Simulation summary

PBEsol gives InGaZnO4 (indium gallium zinc oxide) (space group R3m, rhombohedral) (+3% (11-20) biaxial strain) a volume of 12.1 Å³/atom.
TASK gives Tl3WO3F3 (space group R3, rhombohedral) (remark: doubtful) a mean electron effective mass of 3.68 m_e.
PBEsol predicts that V6IrCo intermetallic (space group I4/mmm, tetragonal) has a density of states within about 0.2 eV of the Fermi level of 1.052 states/eV per atom, a spin polarisation near the Fermi level of 16.46 % and a largest spin moment on one atom of 0.713 μB.
PBEsol gives Mg3Hg4STe6 (space group R3m) a formation energy of -0.46 eV/atom.
r2SCAN gives K2GeClBr5 (space group I4mm) a mean electron effective mass of 0.35 m_e.
PET-OMat-S (machine-learned potential) predicts that Ga3AlBAs5 (space group R3m, rhombohedral) has a formation energy of -0.17 eV/atom.
r2SCAN+D3(BJ) gives Hf2TiSSe5 (space group P3m1, trigonal) a formation energy of -1.52 eV/atom.
r2SCAN gives CrAu2Ni intermetallic (space group I-4m2, tetragonal) (-2.4% axial strain in the [110] direction) a density of states within about 0.4 eV of the Fermi level of 0.811 states/eV per atom and a largest spin moment on one atom of 3.590 μB.
PBEsol+DMFT predicts that Mn6C2O (space group P42/mnm, tetragonal) has a largest lasting moment of a d shell in the paramagnet of 2.951 μB and a largest instantaneous moment of a d shell of 3.285 μB.
r2SCAN gives HfO2 (space group Pbcn) (+1.5% uniaxial strain along [001], other dimensions held) (remark: doubtful: two programs disagree under PBEsol) an energy relative to the unstrained cell of 2.580 meV/atom.
PBEsol predicts that Cs2CuIrCl6 (cesium copper iridium chloride) (space group Fm-3m, cubic) has a formation energy of -1.13 eV/atom.
rev-vdW-DF2 predicts that Mo2STe3 (space group P3m1, trigonal) (+2% (0001) biaxial strain) has a lattice constant a of 3.520 Å, a lattice constant c of 27.00 Å, a density of 6.957 g/cm³, a mean distance to the nearest neighbour of 2.652 Å, a shortest distance from S to its first shell of neighbours of 2.478 Å and a longest distance from S to its first shell of neighbours of 2.479 Å.
HSE06 predicts that CaAg2GeS4 (space group I-42m) (-1.5% uniaxial strain along [001]) has a theoretical smallest direct gap of 1.774 eV, an energy relative to the unstrained cell of 0.873 meV/atom and a uniaxial stress, positive in tension of -0.820 GPa.
r2SCAN gives Ga2AlAs3 (space group I-4m2) (+1.2% biaxial strain in the (001) plane) a theoretical smallest direct gap of 1.192 eV.
MACE-MPA-0 (machine-learned potential) predicts that Hf4N3 (hafnium nitride) (space group R-3m, rhombohedral) (-1.5% (0001) biaxial strain) has an energy relative to the unstrained cell of 7.997 meV/atom and a mean in-plane stress, positive in tension of -6.518 GPa.
LAK predicts that CuCr5Se8 (copper chromium selenide) (space group F-43m, cubic) (remark: doubtful: it includes the strain energy of another functional's geometry) has a formation energy of -0.70 eV/atom.
HSE06 predicts that tetragonal SrSnO3 (+3% (001) biaxial strain) has a volume of 13.8 Å³/atom. Experimentally, unstrained SrSnO3 (Pnma) has a volume of 13.07 Å³/atom (diffraction).
LDA gives MgYPd4SnPb (space group C2/m) (at 10 GPa) a density of states within about 0.4 eV of the Fermi level of 0.404 states/eV per atom.
r2SCAN+D3(BJ) predicts that La2Te2S (space group R-3m, rhombohedral) (+3% (0001) biaxial strain) has a hole mass (harmonic mean over directions) of 1.329 m_e, an energy relative to the unstrained cell of 11.64 meV/atom and a mean in-plane stress, positive in tension of 1.724 GPa.
mBEEF predicts that V2O (vanadium oxide) (space group P-3m1, trigonal) has a volume of 10.4 Å³/atom.
MACE-MPA-0 (machine-learned potential) predicts that InNi4 intermetallic (space group Immm, orthorhombic) (remark: doubtful: it relaxed to a cell whose proportions differ from the given one's by over 8%) has a lowest optical phonon at the zone centre (negative if imaginary) of 103.3 cm⁻¹.
HSE06 gives AuSn4InSb4 (gold tin indium antimonide) (space group P2, monoclinic) (-1.5% axial strain in the [001] direction) (remark: doubtful) a density of states within about 0.2 eV of the Fermi level of 0.422 states/eV per atom.
vdW-DF predicts that LiRuS3 (space group R-3) (remark: doubtful: it includes the strain energy of another functional's geometry) has a formation energy of -0.62 eV/atom.
PET-OMat-S (machine-learned potential) predicts that CoGe2 (cobalt germanide) (space group C2/m, monoclinic) has a shear modulus (Hill average) of 56.21 GPa, a Young's modulus (Hill average) of 145.8 GPa, a Poisson's ratio (Hill average) of 0.297, a longitudinal speed of sound in a polycrystal of 5.038 km/s, a transverse speed of sound in a polycrystal of 2.709 km/s and an elastic Debye temperature of 367.1 K.
PBEsol predicts that Cr3Zn (space group Cmmm) (on the lattice of Cr3Cu) has a density of states within about 0.2 eV of the Fermi level of 0.634 states/eV per atom and a mean Fermi velocity of 3.804 10⁵ m/s.
PBEsol predicts that Ba3Cu6SiGe2 (space group C2/m) (+2.25% biaxial strain in the (001) plane, other dimensions held) (remark: doubtful) has an energy relative to the unstrained cell of 12.68 meV/atom.
HSE06 predicts that NaCuI6 (sodium copper iodide) (space group P-1, triclinic) (at the lattice parameters of NaAuI6) has a theoretical smallest direct gap of 0.937 eV, a shear modulus (Hill average) of 2.36 GPa, a Young's modulus (Hill average) of 5.83 GPa, a Poisson's ratio (Hill average) of 0.235, a longitudinal speed of sound in a polycrystal of 1.361 km/s and a transverse speed of sound in a polycrystal of 0.801 km/s.
r2SCAN predicts that Pb2Sc2O5 (lead scandium oxide) (space group C2/m, monoclinic) has a mean distance from the Pb site to its 7 nearest neighbours of 2.735 Å.
PBEsol predicts that Ni6BBi2 (space group Fm-3m, cubic) has a density of states within about 0.2 eV of the Fermi level of 0.869 states/eV per atom, a shear modulus (Hill average) of 26.92 GPa, a Young's modulus (Hill average) of 76.41 GPa, an elastic constant C11 of 211.4 GPa, an elastic constant C12 of 130.1 GPa and an elastic constant C44 of 20.31 GPa.
r2SCAN+D3(BJ) gives C2F6Se (space group P21/m) a theoretical band gap of 3.23 eV.
HSE03 predicts that Fe4PtPdNi2 (space group Cmmm) (at 5 GPa) has a density of states within about 0.2 eV of the Fermi level of 0.454 states/eV per atom, a spin polarisation near the Fermi level of -57.01 % and a largest spin moment on one atom of 3.276 μB.
PBEsol gives Cd3Zn3SSe5 (space group Cm) a theoretical band gap of 0.87 eV.